DFT results

LDA predicts that Au_Pt in Pt2Cu3 (P42/m) (1 of 12 replaced) has an average DOS within approximately ±0.4 eV of the Fermi level of 0.582 states/eV per atom. r2SCAN predicts that Co_Mg in MgGeAs2 (I-42d) (1 of 8 replaced) has a total spin moment ms of the cell of 3 Bohr magnetons and a maximum site-projected spin moment of 2.278 Bohr magnetons. HSEsol predicts that Lu_Y (11-fold site) in Y6GaBi2 (P31m) (1 of 18 replaced) has an average DOS within approximately ±0.4 eV of the Fermi level of 1.008 states/eV per atom. HSE06 gives Rb6Tl3AsP2 (C2) (remark: doubtful: it includes the strain energy of another functional's geometry) a ΔE_mix vs. Amm2 Rb2TlAs and Amm2 Rb2TlP of 0.148 meV/atom. PBEsol predicts that CeAl2Ge2 (P-3m1) has a magnetization M of 0.17 μB/atom. HSE06 predicts that Ba2CdZnO2S2 (11-20) (P3m1) (4.1 Å thin film) has an E_vac − E_VBM of 5.07 eV. r2SCAN gives V substituting for Nb in NbMo2CrN4 (P3m1) (1 in 4) an average DOS within approximately ±0.4 eV of the Fermi level of 0.508 states/eV per atom. LDA predicts that Ga_Pt in Sr2PtPd3 (R-3m) (1 of 4 replaced) has an average DOS within approximately ±0.4 eV of the Fermi level of 0.474 states/eV per atom. r2SCAN predicts that Va_In[0] (site 6 of 7) in In7AlP6As2 (R3m) (48-site supercell) (remark: doubtful: the moment doesn't fit the electron count, so bands are partly filled on this k-mesh) has a total spin moment ms of the cell of 0.556 Bohr magnetons and a maximum site-projected spin moment of 0.108 Bohr magnetons. HSE06 predicts that a film, in (110) orientation, of TaPt (~9 Å slab cut parallel to {11-22} of the hexagonal parent structure, with Cu occupying the outermost Pt sites) has an average DOS within approximately ±0.2 eV of the Fermi level of 0.532 states/eV per atom. HSEsol predicts that Bi_Zr (site 3 of 3) in Hf3Zr5N8 (R-3m) (1 of 10 replaced) has an average DOS within approximately ±0.4 eV of the Fermi level of 0.272 states/eV per atom. PBEsol gives Si_C in Nb2CN (P-6m2) (1 of 8 replaced) a ΔE_sub of 3.82 eV. r²SCAN+rVV10 gives Va_Sn[0] (next to 4 C) in Sn3Si3C4Ge2 (Cm) (36 atoms per supercell, pure elements as reference) (remark: doubtful: it includes the strain energy of another functional's geometry) an energy of formation of 2.73 eV. r²SCAN+rVV10 gives Hf2Ni4ZnGa (10-10) (P-3m1) (10.5 Å thin film) a workfunction of 3.91 eV. PBEsol gives Sr2ZnGa2 (010) (C2/m) (7.1 Å thin film) an average nearest-neighbour interatomic distance of 2.814 Å, a distance between the top and bottom atomic planes of the slab of 4.960 Å and a closest atom–atom distance of 2.423 Å. r²SCAN+rVV10 predicts that VNi3Se4 (P-43m) has an average DOS within approximately ±0.4 eV of the Fermi level of 0.857 states/eV per atom. PBEsol+SOC predicts that Fe3Sn (P63/mmc) has a magnetization M of 1.64 μB/atom. In the lab, it shows a net moment of 1.7 μB/atom (at 2 K, by SQUID magnetometry, on a single crystal). LDA gives Lu2SnCl2 (P-3m1) a calculated bandgap of 0.00 eV. r2SCAN gives Te_Se in Y2PdSe (R-3m) (1 of 7 replaced) an average DOS within approximately ±0.4 eV of the Fermi level of 0.601 states/eV per atom. rVV10 predicts that Mn_Ti[0] in Ti2MnTe6 (P-3m1) (36 atoms per supercell, pure elements as reference) has an energy of formation of 1.65 eV. HSE06 gives TiMo8 (110) (I4/mmm) (13.3 Å thin film) a workfunction of 4.58 eV. r2SCAN predicts that Va_Nb[0] (site 1 of 4) in TiNb4TaC6 (P1) (36-site supercell) has a mean outward relaxation of the nearest neighbours around the defect of 0.043 Å and a displacement d_max of the most displaced host atom of 0.136 Å. PET-OMAD-S (machine-learned potential) predicts that Cd5HgS2Se4 (P1) has a ΔHf of -0.52 eV atom⁻¹. r2SCAN predicts that Pb_Cu (site 1 of 2) in Cu3PSe4 (Pmn21) (1 of 12 replaced) has a ΔE_sub of 0.79 eV.